GaNi2Pd [P4/mmm], +1.6% equibiaxial strain in (110), other strain components zero by r²SCAN => N(E) within ~0.2 eV of EF 0.631 states/eV per atom, mean Fermi velocity ⟨vF⟩ 2.976 10⁵ m/s, spin polarization P close to the Fermi level -65.48 %, largest local magnetic moment (spin contribution) 0.498 μ_B, total energy per atom referenced to zero strain 8.266 meV atom⁻¹, average in-plane normal stress (+ tensile, − compressive) 6.396 GPa
CoTa5 [Cmmm] by r2SCAN+rVV10 => magnetic moment 0.1 μB per atom
InGaAl2Sb2As2 [Cm], +3.6% uniaxial strain along [010] by M06-2X => calculated bandgap energy 3.2 eV
YBr3 (yttrium bromide) [C2/m] by HSE06+D3 => volume per atom 37 Å3/atom
Cu3O [P-31m], at 3 GPa by SevenNet-l3i5 (machine-learned potential) (remark: doubtful: it relaxed to a cell whose proportions differ from the given one's by over 8%; without LO-TO splitting) => highest-frequency Γ mode without LO–TO splitting 378 cm-1
HfI6Li2 [R-3] by PET-OMAD-S+D3(BJ) (machine-learned potential) => formation enthalpy -1.4 eV/atom
ZrNi2Cu3 [P6/mmm] by PET-OMat-S (machine-learned potential) (remark: without LO-TO splitting) => highest-frequency Γ mode without LO–TO splitting 354 cm-1
LiSbSr [P4/nmm] by GGA-PBEsol => volume per atom 27 Å3/atom [measured: LiSbSr (Pnma): volume 27.29 Å³/atom (diffraction)]
AgPt5Si [P4/mmm] by HISS => volume per atom 15 Å3/atom
ZnInF6 [R-3], +3.6% shear strain between [0001] and [1-100] by r²SCAN => N(E) within ~0.2 eV of EF 0.857 states/eV per atom, total energy per atom referenced to zero strain 2.162 meV atom⁻¹, stress in shear 1.413 GPa
CsF6LiZn [P312] by PET-OMat-S (machine-learned potential) => lowest zone-center optical phonon frequency (negative if imaginary) 48.13 cm-1
PdSbTi6 [Pm-3] by r²SCAN (remark: doubtful) => intrinsic resistivity at 300 K 88 μΩ cm
AlGa3PSb3 [Cm], under biaxial strain of +1% in the (010) plane by GGA-PBEsol (remark: without LO-TO splitting) => highest-frequency Γ mode without LO–TO splitting 374 cm-1
Mo3O12W [P1], under biaxial strain of -1.5% in the (001) plane by GGA-PBEsol => static dielectric constant ε0 30
CdMnSe2 [Pmm2] by MACE-MPA-0 (machine-learned potential) (remark: not the ground state) => volume per atom 28 Å3/atom
InNbO4 [P2/c] by r²SCAN => lattice parameter a 4.862 angstrom, lattice parameter b 5.803 angstrom, lattice constant c 5.158 angstrom, theoretical density 6.202 g/cm^3, average nearest-neighbour interatomic distance 1.955 angstrom, conventional unit cell angle β 91.03 ° [measured: a = 4.836, b = 5.771, c = 5.144 Å (powder X-ray diffraction, on the paper's own axes)]
GaPd2Pt [Fmmm] by GGA-PBEsol => transverse sound velocity vt of the polycrystalline aggregate 1.935 km s⁻¹, θD from elastic constants 266.5 K
PSTi [P4/nmm], using the ZrPS cell parameters by PBEsol+DMFT => maximum long-time d-shell magnetic moment in the paramagnetic phase 0.135 μ_B, largest instantaneous d-shell magnetic moment 1.546 μ_B, quasi-particle mass in units of the bare band mass 1.154
GaScSeTe2 [R-3m] by optPBE-vdW => N(E) within ~0.2 eV of EF 0.456 states/eV per atom
Cd4ZnSeTe4 [I-4m2] by LDA => electron effective mass m* 0.06 m₀
AgAl3As2Te2 [P-4m2] by GGA-PBEsol => formation enthalpy -0.3 eV/atom
SrCu2Al3 [P6/mmm] by BEEF-vdW => N(E) within ~0.2 eV of EF 0.313 states/eV per atom
Au2S4SnZn [I-42m] by HSE => electron effective mass m* 0.07 m₀
Ca3SSi [Imma] by HSE => calculated bandgap energy 1.1 eV
CuGeTi2 [P4/mmm], using the Ti2CuSn cell parameters by r2SCAN+SOC => N(E) within ~0.2 eV of EF 0.946 states/eV per atom
CuGe2SrZn [I-4m2] by r²SCAN => formation enthalpy -0.4 eV/atom
Au2In2Lu [I4/mmm], using the LaAu2In2 cell parameters by HSE12 => N(E) within ~0.2 eV of EF 0.372 states/eV per atom
LaPbO2Br [I4mm], -1% biaxial strain in the (001) plane by HSE => calculated direct band gap 4.255 eV
BaGaSi [P-6m2] by HSE12 => volume per atom 27 Å3/atom
Ga2Ir2MgY [P-3m1], +2% equibiaxial strain in (0001), other strain components zero by MACE-MPA-0 (machine-learned potential) (remark: without LO-TO splitting) => highest-frequency Γ mode without LO–TO splitting 252 cm-1
AsSnTe2Ti2 [P-4m2] by HSE06+D3(BJ) (remark: without LO-TO splitting) => highest-frequency Γ mode without LO–TO splitting 300 cm-1
MoRhZr2 [Fm-3m] by HSE => calculated bandgap energy 0.0 eV